SnZn2Ca (Fm-3m); GGA-PBEsol (remark: without LO-TO splitting); highest-frequency Γ mode without LO–TO splitting: 190 1/cm
SrCaZnTeO6 (Cm); r²SCAN+D3(BJ)-ATM (remark: doubtful); directional harmonic mean hole mass ⟨1/m_h*⟩⁻¹: 1.301 m_0
Ti3Mn2Fe (P4/mmm); MACE-MPA-0 (machine-learned potential); compression modulus: 175 GPa
Al2InNP2 (P3m1); r²SCAN; ΔH_f: -0.58 eV/atom
SnCdK2S4 (I-42m), external pressure of 1.5 GPa; SevenNet-l3i5 (machine-learned potential); volume per atom: 25.2 Å3/atom
Ti3SrBa2O9 (P3m1); GGA-PBEsol; volume per atom: 12.4 Å3/atom
ordered Rb0.5K0.5AuSe0.25S0.75 (Imm2); RS-DDH; theoretical E_gap: 3.46 eV
Au4VNb3 (I4/mmm); HSE; ΔH_f: -0.11 eV/atom
CaLaSi2 (Amm2); HSE; minimum optical phonon frequency ω_min at the Γ point (imaginary modes negative): 147.5 1/cm
ordered AlP0.4Sb0.6 (I-4m2); GGA-PBEsol; volume per atom: 25.4 Å3/atom
Bi2Sc3Se (Immm), same cell size and shape as Sc3Sb2Se; r²SCAN; average distance from each atom to its closest neighbor: 2.820 angstrom; ⟨d⟩ from the Bi site to its 6 NNs: 2.921 angstrom
thorium oxide (ThO2) (Fm-3m), -2.25% uniaxial deformation along [111]; PET-MAD-S 1.6+D3(BJ) (machine-learned potential); volume per atom: 14.5 Å3/atom [observed: unstrained ThO2 (Fm-3m): volume 14.63 Å³/atom (diffraction)]
zinc silicon arsenide (ZnSiAs2) (R3m), biaxially strained by -1% in the (11-20) plane; r²SCAN; DOS near E_F (about ±0.2 eV): 0.096 states/eV per atom; strain energy: 1.580 meV/atom; direction-averaged in-plane stress σ_ip (positive for tension): -1.218 GPa
Al4Cr5Si (P4/mmm); GGA-PBEsol; minimum optical phonon frequency ω_min at the Γ point (imaginary modes negative): 104.8 1/cm
BaSrAuBi (F-43m); r²SCAN; volume per atom: 34.1 Å3/atom
Ti5Te (C2/m); r²SCAN; volumetric mass density: 5.729 g cm⁻³; average distance from each atom to its closest neighbor: 2.814 angstrom; lattice parameter a: 9.823 angstrom; cell length b: 3.699 angstrom; c-axis length: 6.157 angstrom; interaxial angle β in the conventional cell: 108.0 °
InGa2AlAs4 (Pmm2); PBEsol+D3(BJ); theoretical direct band gap: 0.529 eV
Sc2CuLiS4 (I-42m), same cell size and shape as LiCuSc2Se4; HSE12; theoretical E_gap: 3.23 eV
TiPb2S3Se3 (P3m1); DFT-LDA; minimum optical phonon frequency ω_min at the Γ point (imaginary modes negative): 14.96 1/cm
thallium hexafluoroantimonate (TlSbF6) (R-3m); GW (G0W0@PBEsol); theoretical direct band gap: 8.185 eV
KCsO2Cl (Cm); GGA-PBEsol (remark: doubtful: the average over energy may be far from the value at the Fermi level itself, and can even change the other way); DOS near E_F (about ±0.4 eV): 1.049 states/eV per atom
ordered Mg0.5Zn0.5Se (R-3m), biaxially strained by -3.6% in the (10-10) plane; r²SCAN; c-axis length: 18.00 angstrom; volumetric mass density: 5.467 g cm⁻³; average distance from each atom to its closest neighbor: 2.596 angstrom; shortest Zn nearest-neighbour distance: 2.570 angstrom; largest Zn–ligand distance in the first coordination shell: 2.784 angstrom; strain component in the direction normal to (10-10): 3.083 %
PbBrI (P21/m), biaxially strained by +1% in the (100) plane; DSH; theoretical direct band gap: 3.860 eV
Ga2CdSiO6 (P-3m1); SevenNet-l3i5+D3(BJ) (machine-learned potential); elastic stiffness c44: 15.31 GPa; Poisson's ratio (Hill): 0.378